DFT results

Task: estimate the DFT (LDA) result for L10 AuCu (remark: doubtful: it includes the strain energy of another functional's geometry).
Answer: formation enthalpy -0.1 eV/atom
When AuCu (P4/mmm) is measured, the formation enthalpy is -18 kJ/mol, or -0.0932 eV per atom (at 320 K, by liquid tin solution calorimetry).

Q: What does r²SCANh give for wurtzite magnesium telluride?
A: The calculated direct band gap is 3.669 eV.
In experiments on it, the band gap is 3.49 eV (β, wurtzite, direct).